Calculated properties

Crystal  Space group  Case  Method  Remark  Result  expt.
diantimony tritelluride  -  free-standing 2D crystal  DFT (PBE)  -  ionization potential (IP) 5.02 eV  -
LiHTaNbO₆  R3, No. 146  -  DFT (PBEsol)  -  hole conductivity effective mass (directional harmonic mean) 1.694 m₀  -
Mo₂GeC  P3m1, No. 156  -  DFT (LDA)  -  ΔHf 0.42 eV per atom  -
trizinc diphosphide  Pn3̄m, No. 224  at 12 GPa  DFT (r2SCAN)  -  density of states N(E) averaged over approximately EF ± 0.2 eV 0.081 states/eV per atom  -
TiHfPb₂O₆  Pmm2, No. 25  -  hybrid DFT (HSE06)  -  computed direct gap Eg,dir 3.626 eV  -
HfZrNb2Si4  Pmmm  -  DFT (PBEsol)  -  V/N 16.3 A^3/atom  -
Sn₂GeSi₅  P3m1, No. 156  -  TPSS  -  density of states N(E) averaged over approximately EF ± 0.2 eV 0.197 states/eV per atom  -
In₆PAs₂Sb₃  Cm, No. 8  +1% biaxial strain in the (100) plane, other dimensions held  DFT (r2SCAN)  -  density of states N(E) averaged over approximately EF ± 0.4 eV 0.405 states/eV per atom; strain energy 1.863 meV per atom; average in-plane normal stress (+ tensile, − compressive) 1.161 GPa  -
beta-HGaO2  Pmn21  -  r²SCAN+rVV10  doubtful: it includes the strain energy of another functional's geometry  ΔHf -1.80 eV per atom  HGaO2 (Pnma): formation enthalpy = -705.1 kJ/mol (powder, from solubility measurements and heat-capacity entropy)
ZrTe2  P-3m1  -  PBE+D3(BJ)  -  V/N 28.4 A^3/atom  -
Al₂PSb  P4̄m2, No. 115  +3.6% shear strain between [110] and [001]  DFT (PBEsol)  -  avg. NN distance rNN 2.463 Å; minimum first-shell distance around P 2.415 Å; first-shell P bond distance (max.) 2.435 Å  -
indium mononitride  P6₃/mmc, No. 194  -  GFN1-xTB (tight binding)  -  V/N 15.2 A^3/atom  InN (P63mc): volume = 15.39 Å³/atom (diffraction)
beta-Zn2P2O7  C2/m  -  HSE03  -  computed bandgap energy 5.31 eV  -
VTaO₅  Pm, No. 6  at 3 GPa  DFT (PBE)  -  computed direct gap Eg,dir 1.390 eV  -
Pb₄S₃Se  R3̄m, No. 166  -  optB88-vdW  -  V/N 28.3 A^3/atom  -
PbCdZnO₃  P4mm, No. 99  -  rev-vdW-DF2  -  computed bandgap energy 0.00 eV  -
PbSi₃C  C2/m, No. 12  at 8 GPa  r²SCAN+rVV10  -  density of states N(E) averaged over approximately EF ± 0.2 eV 0.194 states/eV per atom  -
SnReSe2Te2  Pm  -  rev-vdW-DF2  -  ΔHf -0.07 eV per atom  -
TiRh₂Mn  Fm3̄m, No. 225  -  DFT (PBEsol)  -  lattice parameter a 6.062 Å; ρ 9.203 g/cc; avg. NN distance rNN 2.625 Å  -
Li2MnN2  P-3m1  -0.75% uniaxial strain along [1-100]  LAK  -  max. atomic spin moment ms 3.086 μ_B; strain energy 0.546 meV per atom; uniaxial tensile stress (negative in compression) -2.494 GPa  -
Tl₂SbBi  P4/mmm, No. 123  -  PBE+D3(BJ)  doubtful  Fermi-surface average of vF 6.581 10⁵ m/s  -
Al2ScN3  P3m1  -  DFT (r2SCAN)  -  minimum optical phonon frequency ω_min at the Γ point (imaginary modes negative) 78.11 cm⁻¹; average high-frequency dielectric constant 5.047; long-wavelength index of refraction (isotropic average) 2.247; optical birefringence (extraordinary minus ordinary) -0.020  -
YNaAsBr  P4/mmm, No. 123  -3% biaxial strain in the (001) plane  DFT (LDA)  doubtful  density of states N(E) averaged over approximately EF ± 0.2 eV 0.039 states/eV per atom  -
SiGe  Pmma  -1.6% uniaxial strain along [001]  DFT (PBEsol)  -  lattice parameter a 3.944 Å; lattice parameter b 3.954 Å; lattice constant c 5.463 Å; ρ 3.926 g/cc; avg. NN distance rNN 2.383 Å; minimum first-shell distance around Ge 2.402 Å  -
Ta₆CN₂  P312, No. 149  +0.8% biaxial strain in the (10-10) plane  DFT (r2SCAN)  -  V/N 13.6 A^3/atom  -
Ruddlesden-Popper Mo₂Sr₃O₇  -  -  DFT (PBEsol)  -  ΔHf -2.59 eV per atom  -
V₂W₂Se₃Te₅  P3m1, No. 156  no spin  DFT (PBEsol)  doubtful  density of states N(E) averaged over approximately EF ± 0.4 eV 0.502 states/eV per atom  -
Hf₂CaBaO₆  Pmm2, No. 25  -  DFT (r2SCAN)  -  V/N 14.1 A^3/atom  -
Pt₃S₄Se₂  P3̄m1, No. 164  -  PBE+D3(BJ)  -  V/N 18.0 A^3/atom  -
CaZn2CdO4  Pm  -  DFT (PBE)  -  average electron effective mass 0.18 m₀  -
TiZrGe₂  Pmma, No. 51  -  PET-OMat-S (machine-learned potential)  -  bulk modulus B 111 GPa  -
Ti2PdPt  Pmm2  -  DFT (PBE)  -  density of states N(E) averaged over approximately EF ± 0.2 eV 1.079 states/eV per atom; Fermi-surface average of vF 3.168 10⁵ m/s  -